First-principles data

La2PtTiS6 (Fm-3m)
functional: GGA-PBE
density of states within about 0.2 eV of the Fermi level: 0.372 states/eV per atom

Th2CeO6 (Immm)
functional: r²SCANh
computed band gap: 3.1 eV

PdNiGe2 (P2_1/m), (010) biaxial strain, ε = +3%
functional: vdW-DF-cx
density of states within about 0.2 eV of the Fermi level: 0.354 states/eV per atom

ordered InGa0.5Al0.5O3 (Cm), +1.6% strain along [010], no Poisson relaxation
functional: PET-OMAD-S+D3(BJ) (machine-learned potential)
energy relative to the unstrained cell: 2.100 meV/atom
uniaxial stress, positive in tension: 3.626 GPa

ordered LiCl0.5I0.5 (P4mm)
functional: rev-vdW-DF2
formation energy: -1.7 eV/atom

CaTiO2Te (P3m1), shear strain of +2.25% between the [0001] and [1-100] directions
functional: SevenNet-0 (machine-learned potential)
remark: without LO-TO splitting
highest zone-center phonon: 530 cm-1

Ca4BiAs (I4mm), pressurized to 0.5 GPa
functional: GGA-PBEsol
remark: without LO-TO splitting
highest zone-center phonon: 231 cm-1

MgO (Fm-3m), +2% axial strain in the [111] direction
functional: rigid-ion Morse (force field)
energy relative to the unstrained cell: 3.116 meV/atom
uniaxial stress, positive in tension: 5.295 GPa

MnZnO2 (Pm), keeping the CoZnO2 lattice
functional: GGA-PBE
largest spin moment on one atom: 4.551 μB

Hf3CN2 (P2/m)
functional: PET-OMAD-S (machine-learned potential)
remark: without LO-TO splitting
highest zone-center phonon: 641 cm-1

MoRh (R-3m), (0001) biaxial strain, ε = -1%
functional: PBE+SOC
density of states within about 0.2 eV of the Fermi level: 0.901 states/eV per atom
mean Fermi velocity: 5.932 10⁵ m/s

ordered Cd0.5Mg0.5Te (P3m1)
functional: r²SCAN
volume: 35 Å³/atom

delafossite CuInO2
functional: SCAN
computed band gap: 0.6 eV

AlBP2 (R3m), pressurized to 4.5 GPa
functional: GGA-PBEsol
computed smallest direct gap: 1.500 eV

AlNbO4 (Pnc2), (100) biaxial strain, ε = -2.25%
functional: GGA-PBEsol
remark: without LO-TO splitting
highest zone-center phonon: 899 cm-1

NiMn (P4/mmm)
functional: GGA-PBEsol
volume: 11 Å³/atom
experiment: volume 11.89 Å³/atom (diffraction)

SnGeSi (Cm), (001) biaxial strain, ε = -0.8%
functional: MACE-MPA-0 (machine-learned potential)
volume: 26 Å³/atom

SnGe2O6 (C2/c)
functional: PET-MAD-S 1.6 (machine-learned potential)
volume: 13 Å³/atom

YTaC2 (R-3m)
functional: r²SCAN+SOC
formation energy: -0.7 eV/atom

3C-SiC (F-43m), at 6 GPa
functional: GW (G0W0 from PBEsol)
computed smallest direct gap: 5.632 eV
experiment: SiC (3C, F-43m) at ambient pressure: smallest direct gap 5.8 eV (X5v-X1c critical point transition, assigned with band calculation, reflectivity)

Ti4C3N (Pm-3m)
functional: r²SCAN
density of states within about 0.2 eV of the Fermi level: 0.203 states/eV per atom
shear modulus (Hill average): 208.8 GPa
Young's modulus (Hill average): 500.4 GPa
elastic constant C11: 559.8 GPa
elastic constant C12: 134.3 GPa
elastic constant C44: 206.3 GPa

ordered Ge0.75Si0.25 (P3m1), (0001) biaxial strain, ε = +2.4%
functional: PBE0
computed band gap: 0.0 eV

Cr3Si-type Mo3Si, (110) biaxial strain, ε = -2%
functional: SCAN
computed band gap: 0.0 eV
experiment: unstrained Mo3Si (Pm-3n): band gap 0 eV (a metal, no gap)

Li2BiNbO6 (Amm2)
functional: GGA-PBE
remark: doubtful
electron effective mass: 0.66 m_e